First-principles data

According to rev-vdW-DF2, cubic TiFe [Pm-3m] has an enthalpy of formation of -0.47 eV atom⁻¹. As measured, it has a formation enthalpy of -45 kJ/mol (at 298 K, by solution calorimetry). At the revTPSS level, tetragonal ScAu2 [I4/mmm] shows a mean atomic volume of 17.9 A^3/atom. At the DFT (PBE) level, NaCl-type HfC shows a lattice constant a of 4.655 Å. Experiment gives HfC (Fm-3m) a = 4.638 Å. According to vdW-DF2, PbF2 [Fm-3m] has a Γ-point TO mode frequency of 109 cm^-1. As measured, PbF2 (Fm-3m) has a zone-centre TO phonon of 103 cm⁻¹ (fluorite, F1u mode, infrared).